Computed values

Crystal & Space group & System & Method & Remark & Result & observed \\
\hline
MgS & Pmmn & - & DFT (PBEsol) & - & volume 24 Å³/atom & MgS (Fm-3m): volume = 17.61 Å³/atom (diffraction) \\
Ta3Os2RuFe3Zn3 & Imm2 & - & DFT (PBEsol) & - & theoretical band gap 0.0 eV & - \\
monoclinic ordered Cs1.5K0.5LiP & Pm & +1.12% [001]/[010] shear strain & DFT (PBEsol) & doubtful & mean electronic relative permittivity 6.476; long-wavelength refractive index (mean over directions) 2.545 & - \\
monoclinic GaCaH5 & P2_1 & +3% (001) biaxial strain & DFT (r2SCAN) & - & theoretical smallest direct gap 3.501 eV & - \\
monoclinic Hf2ZrCaO7 & C2 & +1% (001) biaxial strain & hybrid DFT (HSE06) & without LO-TO splitting & top optical phonon 840 cm-1 & - \\
orthorhombic Ag4AuRh & Pmmm & - & PBEsol+SOC & - & density of states within about 0.2 eV of the Fermi level 0.641 states/eV per atom; largest spin moment on one atom 0.307 μB; largest orbital moment on one atom, in size 0.086 μB & - \\
cubic Mg2Si & Fm-3m & +2% axial strain in the [111] direction & DFT (PBEsol) & - & volume 21 Å³/atom & unstrained Mg2Si (Fm-3m): volume = 21.34 Å³/atom (diffraction) \\
rhombohedral NaAsTe2 & R-3m & - & vdW-DF-cx & - & energy of formation -0.4 eV/atom & - \\